When barium oxide (Ba15O14) (R-3m) is calculated with optB86b-vdW, the volume is 22.1 Å³ per atom. We ran vdW-DF3-opt2 on K4Pd2TeSe2S (Pmm2) and found that its volume is 27.0 Å³ per atom. We ran DFT (r2SCAN) on Mn3Fe4Co8Ga (Pm-3m) and found that its volume is 11.5 Å³ per atom. We ran r2SCAN+rVV10 on CdIn3AsSe4 (P1) and found that its volume is 28.6 Å³ per atom. When LiB3O5 (P21) is calculated with DFT (r2SCAN), the volume is 7.3 Å³ per atom. In experiments on LiB3O5 (Pna21), the volume is 8.97 Å³/atom (248 K, diffraction). When BaCo2(PO4)2 (R-3) is calculated with r2SCAN+U, the volume is 12.2 Å³ per atom. In experiments on BaCo2(PO4)2 (R-3), the volume is 12.15 Å³/atom (298 K, diffraction). When CaMg5Ta2O2N6 (P1) is calculated with DFT (r2SCAN), the volume is 10.7 Å³ per atom. We ran DFT (r2SCAN) on GaSCl (P213) and found that its volume is 25.5 Å³ per atom. When Ac2MnO4 (P42/ncm) is calculated with r2SCAN+U, the volume is 15.8 Å³ per atom. When Mg2Sb2Te5 (P-3m1) is calculated with r2SCAN+rVV10, the volume is 30.1 Å³ per atom. When Hf2SiN4 (Fd-3m) is calculated with DFT (r2SCAN), the volume is 11.5 Å³ per atom. When tungsten nitride (WN2) (P-6m2) is calculated with DFT (r2SCAN), the volume is 9.5 Å³ per atom. When WN2 (R-3m) is measured, the volume is 13.18 Å³/atom (diffraction).